DFT results

CdHg4S5 (space group No. 119) by GGA-PBE (remark: without LO-TO splitting) => highest-frequency Γ mode without LO–TO splitting 257 cm-1
Pd2GeSi (space group No. 31) by SevenNet-l3i5 (machine-learned potential) (remark: without LO-TO splitting) => highest-frequency Γ mode without LO–TO splitting 326 cm-1
CoNiCuAl3 (space group No. 38) by EAM (force field) (remark: without LO-TO splitting) => highest-frequency Γ mode without LO–TO splitting 322 cm-1
TaNb3AsP3 (space group No. 8) by PET-MAD-S 1.6 (machine-learned potential) (remark: without LO-TO splitting) => highest-frequency Γ mode without LO–TO splitting 378 cm-1
HfMoC (space group No. 156) by GGA-PBE (remark: without LO-TO splitting) => highest-frequency Γ mode without LO–TO splitting 610 cm-1
TiCrN2 (space group P4/mmm) by MACE-MPA-0 (machine-learned potential) (remark: without LO-TO splitting) => highest-frequency Γ mode without LO–TO splitting 415 cm-1
Hf2N2S (space group P63/mmc) by PET-OMAD-S (machine-learned potential) (remark: without LO-TO splitting) => highest-frequency Γ mode without LO–TO splitting 618 cm-1
EuSrAsI (space group No. 160) by PET-OMat-S (machine-learned potential) (remark: without LO-TO splitting) => highest-frequency Γ mode without LO–TO splitting 149 cm-1
Ni2Cu3 (space group No. 12) by MEAM (force field) (remark: without LO-TO splitting) => highest-frequency Γ mode without LO–TO splitting 258 cm-1
ZnGeN2 (space group No. 160) by PET-OMat-S+D3(BJ) (machine-learned potential) (remark: without LO-TO splitting) => highest-frequency Γ mode without LO–TO splitting 750 cm-1 [measured: ZnGeN2 (Pna21): highest zone-centre phonon = 785.9 cm⁻¹ (single crystal, polarized micro-Raman)]
TaNbAl6 (space group No. 12) by GGA-PBEsol (remark: without LO-TO splitting) => highest-frequency Γ mode without LO–TO splitting 370 cm-1
TiSiN2O (space group Cc) by MACE-MPA-0+D3(BJ) (machine-learned potential) (remark: doubtful: it relaxed to a cell whose proportions differ from the given one's by over 8%; without LO-TO splitting) => highest-frequency Γ mode without LO–TO splitting 929 cm-1